Computed values

Compound & Space group & Theory & Cell volume per atom [A^3/atom] & experiment \\
\hline
Heusler MnRh2Sn & No. 225 & SevenNet-0 (machine-learned potential) & 15.7 & volume 15.20 Å³/atom (diffraction) \\